We ran DFT (r2SCAN) on YZrIr2Al (I-4m2) (remark: without LO-TO splitting) and found that its maximum zone-center phonon frequency (no LO-TO splitting) is 335 cm^-1.
When CdSc4P4S (R3m) is calculated with DFT (PBEsol) (remark: without LO-TO splitting), the maximum zone-center phonon frequency (no LO-TO splitting) is 391 cm^-1.
We ran hybrid DFT (HSE06) on Ti4Mn (I4/m) (remark: without LO-TO splitting) and found that its maximum zone-center phonon frequency (no LO-TO splitting) is 316 cm^-1.
When InSCl (P21/m) is calculated with rVV10 (remark: doubtful: it relaxed to a cell whose proportions differ from the given one's by over 8%; without LO-TO splitting), the maximum zone-center phonon frequency (no LO-TO splitting) is 338 cm^-1.
When Ta3WCo2 (Fmm2) (-1.5% isotropic strain within the (001) plane) is calculated with EAM (force field) (remark: without LO-TO splitting), the maximum zone-center phonon frequency (no LO-TO splitting) is 333 cm^-1.
When LaRh2B2O (I4/mmm) is calculated with PET-MAD-S 1.6 (machine-learned potential) (remark: without LO-TO splitting), the maximum zone-center phonon frequency (no LO-TO splitting) is 670 cm^-1.
When VPd3 (Pm-3m) (+1.5% uniaxial strain along [111]) is calculated with MEAM (force field) (remark: not the ground state; without LO-TO splitting), the maximum zone-center phonon frequency (no LO-TO splitting) is 258 cm^-1.
When Al2TaC3 (P-3m1) (-1% isotropic strain within the (10-10) plane) is calculated with hybrid DFT (HSE06) (remark: without LO-TO splitting), the maximum zone-center phonon frequency (no LO-TO splitting) is 715 cm^-1.
When AgCu2VSe4 (P-42m) is calculated with BLYP (remark: without LO-TO splitting), the maximum zone-center phonon frequency (no LO-TO splitting) is 313 cm^-1.
We ran DFT (PBEsol) on Sc2ZnSnO6 (R3) (+2% uniaxial strain along [0001], other dimensions held) (remark: without LO-TO splitting) and found that its maximum zone-center phonon frequency (no LO-TO splitting) is 620 cm^-1.
We ran PET-MAD-S 1.6 (machine-learned potential) on ZrW3Ge2 (I4mm) (remark: doubtful: it relaxed to a cell whose proportions differ from the given one's by over 8%; without LO-TO splitting) and found that its maximum zone-center phonon frequency (no LO-TO splitting) is 284 cm^-1.
We ran DFT (PBEsol) on CuAl2-type In2Cu (I4/mcm) (+3% shear strain between [001] and [100]) (remark: without LO-TO splitting) and found that its maximum zone-center phonon frequency (no LO-TO splitting) is 173 cm^-1.
When GeSbSe3 (R-3) is calculated with r²SCAN+D3(BJ) (remark: without LO-TO splitting), the maximum zone-center phonon frequency (no LO-TO splitting) is 322 cm^-1.
When S (Fddd) at ambient pressure is measured, the highest zone-centre phonon is 477 cm⁻¹ (the highest of the modes with A_g symmetry, below 20 K, by vibrational spectroscopy). We ran DFT (LDA) on sulfur (Cmme) (P = 1.5 GPa) (remark: without LO-TO splitting) and found that its maximum zone-center phonon frequency (no LO-TO splitting) is 729 cm^-1.
When Mg3HgSe4 (P-43m) (+2.4% isotropic strain within the (111) plane) is calculated with DFT (r2SCAN) (remark: without LO-TO splitting), the maximum zone-center phonon frequency (no LO-TO splitting) is 291 cm^-1.
We ran DFT (LDA) on chalcopyrite cadmium tin phosphide (remark: without LO-TO splitting) and found that its maximum zone-center phonon frequency (no LO-TO splitting) is 349 cm^-1.